Computed values

ZrFeCo [Imma]; r2SCAN; volume: 14.4 Å³/atom
SnRhY [Pnma]; r2SCAN; volume: 21.5 Å³/atom
Be13Y [Fm-3c]; r2SCAN; volume: 9.4 Å³/atom
iron arsenide [P6_3/mmc]; r2SCAN; volume: 15.1 Å³/atom [measured: FeAs (Pnma): volume = 13.81 Å³/atom (diffraction)]
Ga4Ru3CoLa2 [P-4m2]; r2SCAN; volume: 18.5 Å³/atom
PtY4Te2S [P2/m]; r2SCAN+rVV10; volume: 26.1 Å³/atom
Co3CrPa2P4 [P-4m2]; r2SCAN; volume: 14.0 Å³/atom
SrMgGaSn2 [I-4m2]; r2SCAN; volume: 27.2 Å³/atom
K3P6N11 [P4_132]; r2SCAN; volume: 14.1 Å³/atom
NpYK2Se4 [P2/m]; r2SCAN+rVV10; volume: 29.4 Å³/atom
Rh2LaCa [P4/mmm]; r2SCAN; volume: 21.1 Å³/atom
PdFe2Nb8Sb4 [I-42m]; r2SCAN; volume: 18.4 Å³/atom